Computed values

1. Au3W (Pmmn), uniaxial strain ∥ [010]: +1.5%, transverse dimensions constant: HSE12 calculated VBM–CBM gap 0.00 eV
2. Sr2IrPtGa4 (Amm2), +1.5% biaxial strain in the (001) plane: HSE06 calculated VBM–CBM gap 0.00 eV
3. NiFeP (P-62m): PBEsol+DMFT calculated VBM–CBM gap 0.00 eV
4. MoO3-II, (001) biaxial strain, ε = -1.5%: MS-B86bl calculated VBM–CBM gap 1.87 eV; vs lab value: unstrained MoO3 (orthorhombic alpha-MoO3, Pnma): band gap 3.2 eV
5. CrMg2AuN (P4/mmm): LDA (remark: not the ground state) calculated VBM–CBM gap 0.00 eV
6. SnAl2GeO7 (Cm): mBJ calculated VBM–CBM gap 4.70 eV
7. Sc2SiSe (R-3m): PBEsol calculated VBM–CBM gap 0.00 eV
8. beta-InSe, starting from the P63/mmc structure: evGW0@r2SCAN calculated VBM–CBM gap 1.45 eV; vs lab value: band gap 1.34 eV (as the energy of the lowest free exciton, at 17 K, by optical absorption, on a single crystal)
9. Sc3CoGa3Ge2 (P-62m), +1.5% uniaxial strain along [1-100], other dimensions held: HSE06 calculated VBM–CBM gap 0.00 eV
10. rock-salt NaCl (Fm-3m): HSE06@PBE calculated VBM–CBM gap 6.49 eV; vs lab value: band gap 8.6 eV (NaCl structure)
11. tetragonal TiCaO3, +0.75% [110] uniaxial strain: GW (G₀W₀@HSE06) calculated VBM–CBM gap 4.34 eV; vs lab value: unstrained TiCaO3 (Pnma): band gap 3.4 eV (single crystal)
12. Nb2Ta2CN3 (Cm), -1% [100] uniaxial strain: PBEsol calculated VBM–CBM gap 0.00 eV
13. Cr2ScGe2 (I4/mmm), (001) biaxial strain, ε = -0.5%: r²SCAN calculated VBM–CBM gap 0.00 eV
14. C2H4Sb4 (P21/c), +2% biaxial strain in the (010) plane, other dimensions held: HSE12s calculated VBM–CBM gap 0.00 eV
15. Ni3PdFeMn3 (P4mm): PBEsol calculated VBM–CBM gap 0.00 eV
16. NiGe (C2/m), (001) biaxial strain, ε = +1%: r2SCAN+rVV10 calculated VBM–CBM gap 0.00 eV
17. Ta6MoW4Co (Imm2): r2SCAN+rVV10 calculated VBM–CBM gap 0.00 eV
18. Mn2ClI5 (Amm2): optPBE-vdW calculated VBM–CBM gap 0.00 eV
19. Hg3Cd2Se2TeS2 (Pm), P = 3 GPa: r²SCAN (remark: doubtful: the gap is so narrow that the bands may be crossed or inverted) calculated VBM–CBM gap 0.04 eV
20. Ga4InN5 (Cm): SCAN0 calculated VBM–CBM gap 3.07 eV; vs lab value: Ga4InN5 (alloy, P63mc): band gap 2.66 eV (film, 45 nm, band-edge photoluminescence peak)
21. Sn3Zn4SiP8 (C2), +2.4% biaxial strain in (001), no Poisson relaxation: GLLB-SC calculated VBM–CBM gap 1.63 eV
22. AlNi6Cr (P4/mmm), at the lattice parameters of CrNi6Sn: r²SCAN calculated VBM–CBM gap 0.00 eV
23. GaBN2 (R3m): SCAN calculated VBM–CBM gap 3.34 eV
24. Hf2Sn3S2Se8 (P3m1): HSE06+D3 calculated VBM–CBM gap 1.23 eV